We ran DFT-PBEsol on MoCo2Ag [P4/mmm] and found that its C13 is 212.3 GPa, its C33 is 298.0 GPa, its C44 is 102.2 GPa, its VRH Poisson's ratio is 0.347, its polycrystalline longitudinal sound velocity is 5.744 km/s and its aggregate shear-wave velocity V_S is 2.780 km/s.

Experimentally, Li2S (Fm-3m) has a volume of 15.62 Å³/atom (diffraction). When antifluorite Li2S is calculated with SevenNet-0 (machine-learned potential), the V/N is 15.6 Å^3/atom.

Measurements on unstrained CdSe (zincblende, F-43m) find a density of 5.74 g/cm³ (300 K). Measurements on unstrained CdSe (β (cubic), F-43m) find a = 6.05 Å. When zinc-blende CdSe (under biaxial strain of +0.8% in the (111) plane) is calculated with DFT-PBEsol, the cell length a is 6.108 Å, the crystal density is 5.579 g/cm³, the average nearest-neighbor distance ⟨d_NN⟩ is 2.641 Å, the minimum distance from Cd to its nearest neighbors is 2.641 Å, the longest Cd–X distance (X = first-shell neighbor) is 2.646 Å and the perpendicular strain ε_⊥ along the (111) normal is -0.721 %.

When InAlO3 [R3m] (+1.2% biaxial strain in the (0001) plane) is calculated with DFT-PBEsol, the aggregate shear-wave velocity V_S is 3.878 km/s and the Debye temperature from elastic wave velocities is 579.2 K.

We ran DFT-PBEsol on AgAlCu2 [No. 187] and found that its calculated band gap is 0.00 eV.

We ran DFT-r2SCAN on A15 V3Ir [Pm-3n] and found that its room-temperature resistivity is 16.3 uOhm cm.

When GaP (F-43m) at ambient pressure is measured, the volume is 20.24 Å³/atom (diffraction). We ran PET-MAD-S 1.6 (machine-learned potential) on zinc-blende GaP (external pressure of 1.5 GPa) and found that its V/N is 19.9 Å^3/atom.

Experiment gives unstrained CdTe (F-43m) a volume of 34.01 Å³/atom (diffraction). We ran DFT-r2SCAN on zinc-blende CdTe (under biaxial strain of -1.5% in the (001) plane) and found that its V/N is 34.9 Å^3/atom.

When SiW [No. 187] is calculated with DFT-PBEsol, the B_0 is 232 GPa.

As measured, B2Zr (P6/mmm) at ambient pressure has a volume of 10.18 Å³/atom (diffraction). We ran DFT (LDA) on AlB2-type B2Zr (external pressure of 5 GPa) and found that its V/N is 9.7 Å^3/atom.

We ran DFT-r2SCAN on cubic CNb (uniaxially strained by -0.75% along [001]) and found that its near-Fermi-level density of states (DOS, window half-width ≈ 0.2 eV) is 0.353 states/eV per atom, its average v_F is 8.470 10⁵ m/s, its directionally averaged bare plasma frequency is 7.689 eV, its unscreened plasma energy in the basal plane is 7.665 eV, its c-axis unscreened plasma energy is 7.736 eV and its direction-averaged ρλ is 7.143 10⁻¹⁶ Ω m².

We ran DFT-r2SCAN on KPSn [No. 194] (lattice fixed to that of KZnP) and found that its near-Fermi-level density of states (DOS, window half-width ≈ 0.2 eV) is 0.560 states/eV per atom.

When tetragonal C2Sr [No. 139] (uniaxial [110] strain of +2%, laterally clamped) is calculated with CHGNet 0.3.0 (machine-learned potential), the energy difference ΔE with respect to the unstrained lattice is 1.163 meV/atom and the uniaxial normal stress (compression negative) is 1.022 GPa.

When AlInP2 [No. 156] is calculated with DFT-PBEsol, the effective mass of electrons is 0.35 m₀.

Experimentally, Sn (I41/amd) has a volume of 27.06 Å³/atom (298 K, diffraction). When beta-Sn [No. 141] is calculated with GFN1-xTB (tight binding), the V/N is 22.2 Å^3/atom.

We ran DFT-PBEsol on CrB-type BNb (uniaxially strained by +1% along [010]) and found that its longest B–X distance (X = first-shell neighbor) is 1.874 Å and its avg. transverse strain ε_T is -0.191 %.

Experiment gives Re (P63/mmc) a resistivity of 18.9 μΩ cm (hcp, 295 K). When hcp Re [No. 194] is calculated with DFT-PBEsol, the room-temperature resistivity is 12.5 uOhm cm.

When CHfW [No. 156] is calculated with DFT-PBE, the V/N is 14.1 Å^3/atom.

When Al2As3In [No. 156] (lattice fixed to that of GaAl2As3) is calculated with HSE06@PBE, the calculated E_g^dir is 2.076 eV.

We ran LAK on PbBe2P2 [P-3m1] and found that its near-Fermi-level density of states (DOS, window half-width ≈ 0.2 eV) is 0.118 states/eV per atom.

We ran HSE06+D3(BJ) on HgMgSe2 [No. 156] and found that its calculated E_g^dir is 1.152 eV.

We ran DFT-PBEsol on CdCu2S2 [No. 139] and found that its E_form is -0.14 eV atom⁻¹.

We ran DFT-PBEsol on N2Sr2Zn [No. 139] and found that its C33 is 184.0 GPa, its C44 is 22.40 GPa, its VRH Poisson's ratio is 0.280, its polycrystalline longitudinal sound velocity is 5.056 km/s, its aggregate shear-wave velocity V_S is 2.794 km/s and its Debye temperature from elastic wave velocities is 350.6 K.

We ran optB88-vdW on CaF2-type CoSi2 (uniaxially strained by -3% along [001]) and found that its near-Fermi-level density of states (DOS, window half-width ≈ 0.2 eV) is 0.353 states/eV per atom, its average v_F is 7.226 10⁵ m/s, its energy difference ΔE with respect to the unstrained lattice is 4.634 meV/atom and its uniaxial normal stress (compression negative) is -3.890 GPa.